Computed values

We ran HSE06 on BeZnSe2 (space group I-42d) (under +3% shear between [110] and [001]) and found that its calculated direct gap Eg,dir is 3.513 eV.

When MgHg3SeTe3 (space group R3m) is calculated with PBE0, the calculated direct gap Eg,dir is 0.732 eV.

We ran HSE06 on Rb2Ag2TiSe4 (space group C222) (on the lattice of K2Ag2TiSe4) and found that its calculated direct gap Eg,dir is 2.434 eV.

We ran HSE06 on InGa2As3 (space group P63mc) (on the lattice of InGa2P3) and found that its calculated direct gap Eg,dir is 1.254 eV.

We ran HSE06 on AuK4RbSb2 (space group R-3m) and found that its calculated direct gap Eg,dir is 1.678 eV.

We ran WC+SOC on BeZn2S2Se (space group P3m1) and found that its calculated direct gap Eg,dir is 1.715 eV.

When Sn2TlKBr6 (space group R3) is calculated with r²SCAN, the calculated direct gap Eg,dir is 2.651 eV.

When Pb2SrCs2Se4 (space group C2/m) (biaxially strained by -0.5% in the (001) plane) is calculated with HSE06, the calculated direct gap Eg,dir is 1.725 eV, the strain energy is 0.230 meV atom⁻¹ and the mean in-plane normal stress in the tension-positive convention is -0.200 GPa.

When Ga5P3As2 (space group Cm) (under 3 GPa) is calculated with HSE06, the calculated direct gap Eg,dir is 2.508 eV. Measurements on GaP0.6As0.4 (alloy, F-43m) find a smallest direct gap of 2.16 eV (polycrystal, 1e+17 carriers per cm³, 300 K, electroreflectance).

When MgSe (space group P21/m) (under 1.5 GPa) is calculated with TASK, the calculated direct gap Eg,dir is 3.705 eV. Measurements on MgSe (zinc blende, F-43m) at ambient pressure find a band gap of 4.05 eV (300 K).

When Ti3La4O12 (space group R-3) (biaxially strained by +1.5% in the (0001) plane) is calculated with r²SCAN, the calculated direct gap Eg,dir is 3.304 eV. When unstrained Ti3La4O12 (R-3) is measured, the band gap is 3.95 eV (powder, diffuse reflectance onset).

We ran HSE03 on LuBaO6Br (space group P312) and found that its calculated direct gap Eg,dir is 2.702 eV.